DFT results

Calculations on cubic perovskite CaFeO3 with DFT-r2SCAN yield a calculated energy band gap of 0.00 eV.

Calculations on ordered HgS0.5Te0.5 (space group P3m1, #156) with DFT-PBEsol (remark: without LO-TO splitting) yield a highest Γ-point phonon frequency of 264 cm^-1.

With DFT-HSE06, we obtain for Ir1 Rh1 Ru1 W1 (space group F222, #22) a DOS within ~0.4 eV of E_F of 0.528 states/eV per atom and a highest Γ-point phonon frequency of the simulation cell of 236.2 cm^-1.

With LAK, we obtain for AlBN2 (space group Pmn21) a V/N of 8.1 Å^3/atom.

With DFT-PBEsol, we obtain for Ca6 S5 Se1 (space group C2/m, #12) (uniaxial strain ε = -1% along [100]) (remark: without LO-TO splitting) a highest Γ-point phonon frequency of 276 cm^-1.

With DFT (LDA), we obtain for InGa7Se6S2 (space group P3m1) a calculated direct band gap of 0.686 eV.

With DFT-r2SCAN, we obtain for In2 Nb1 Rh4 Ta3 (space group Amm2, #38) a maximum first-shell bond length around niobium of 3.357 Å.

Calculations on Ag1 Al4 La1 Mg1 (space group P4/mmm, #123) with SOGGA yield an E_f of -0.15 eV per atom.

Calculations on 4H-ZnS (+1% [0001] uniaxial strain, lateral dimensions fixed) with DFT-PBEsol yield a strain energy E_s of 0.452 meV per atom and a stress along the uniaxial loading direction (positive for tension) of 1.456 GPa.

Calculations on Mo2RhIr (space group Pmmm) with DFT-PBEsol (remark: without LO-TO splitting) yield a highest Γ-point phonon frequency of 222 cm^-1.

With AM05, we obtain for ScCuTe2 (space group R3m) a calculated energy band gap of 0.00 eV.

Calculations on Cu2 Ni1 P4 Pt1 Sr4 (space group Imm2, #44) (+2% isotropic strain within the (001) plane) with r²SCAN-L yield a strain energy E_s of 6.607 meV per atom and a mean in-plane stress σ_∥ (positive = tensile) of 2.814 GPa.

Calculations on Ca1 Cu1 (space group Cmcm, #63) with DFT-PBEsol yield a DOS within ~0.2 eV of E_F of 0.538 states/eV per atom, a Fermi velocity averaged over the Fermi surface of 5.402 10⁵ m/s, a Drude ħω_p (rms average over x, y and z) of 4.865 eV and a ρ × λ (directional average) of 13.47 10⁻¹⁶ Ω m².

Calculations on WC-type ZrS (-1% isotropic strain within the (10-10) plane) with DFT-PBEsol yield a V/N of 17.1 Å^3/atom. When unstrained ZrS (P4/nmm) is measured, the volume is 19.88 Å³/atom (diffraction).

Calculations on beta-SeO2 (ε_biax = +1.6% in the (001) plane, all other strains zero) with MN12-L yield a calculated direct band gap of 4.562 eV.

With DFT-PBEsol, we obtain for Ag2 Mg1 Si2 Sr1 (space group P-3m1, #164) a bulk modulus B of 69 GPa.

Calculations on Mg1 Sn2 (space group R-3m, #166) with DFT-r2SCAN yield a V/N of 27.6 Å^3/atom.

With DFT (LDA), we obtain for Mg3 N2 (space group P63/mmc, #194) (-0.75% isotropic strain within the (0001) plane) a calculated energy band gap of 1.60 eV. As measured, unstrained Mg3 N2 (anti-bixbyite, Ia-3) has a band gap of 2.8 eV.

With DFT-r2SCAN, we obtain for CoGa2 (space group P4/mmm) (+1% biaxial strain in the (110) plane) a V/N of 14.8 Å^3/atom.

With DFT-PBEsol, we obtain for Ca2 P2 Sr1 (space group P-3m1, #164) an elastic stiffness c13 of 31.46 GPa, an elastic stiffness c33 of 49.06 GPa, an elastic stiffness c44 of 35.75 GPa, a Poisson's ratio (Voigt–Reuss–Hill average) of 0.269, an isotropic aggregate V_P of 5.231 km s⁻¹ and a polycrystalline transverse sound velocity of 2.942 km s⁻¹.

With SevenNet-0 (machine-learned potential), we obtain for Hf2Mo2CN3 (space group P4/mmm) an E_f of -0.90 eV per atom.

With DFT-HSE06, we obtain for Ag1 Al1 S2 (space group P3m1, #156) (+1% isotropic strain within the (10-10) plane) (remark: without LO-TO splitting) a highest Γ-point phonon frequency of 444 cm^-1.

Calculations on CaHfO3 (space group Cmcm) with DFT-HSE06 (remark: without LO-TO splitting) yield a highest Γ-point phonon frequency of 744 cm^-1.

Calculations on L12 CoPt3 with HSE12s yield a magnetization M of 0.91 μ_B/atom. As measured, CoPt3 (Pm-3m) has a saturation moment per atom of 0.7 μB.

Calculations on NiAs-type ScTe (space group P63/mmc) with HISS yield a DOS within ~0.2 eV of E_F of 0.446 states/eV per atom.

Calculations on Mg1 S2 Te2 Zn3 (space group C2, #5) with DFT-r2SCAN yield an orientationally averaged effective hole mass (harmonic average) of 0.431 m0, a highest Γ-point phonon frequency of the simulation cell of 348.9 cm^-1 and a Mg2STe–Zn2STe mixing energy (I-42d endmembers as reference) of 9.346 meV per atom.

With optB88-vdW, we obtain for Sn4Se3Te (space group R-3m) (+1.5% biaxial strain in the (0001) plane) a V/N of 30.6 Å^3/atom.

Calculations on Fe5 W3 (space group P4/mmm, #123) (at p = 4.5 GPa) with DFT-PBEsol (remark: without LO-TO splitting) yield a highest Γ-point phonon frequency of 282 cm^-1.

Calculations on Be5 Cd1 Te6 (space group P31m, #157) with DFT-r2SCAN yield a V/N of 24.4 Å^3/atom.

With DFT-r2SCAN, we obtain for K1 Nd1 Se2 (space group R-3m, #166) a maximum spin magnetic moment on a single atom of 3.039 μB.

Calculations on BaSrSbI (space group R3m) with DFT (LDA) yield an E_f of -1.53 eV per atom.

With DFT-HSE06, we obtain for As2 Au3 Cs1 Rb2 (space group R-3m, #166) a calculated energy band gap of 1.77 eV.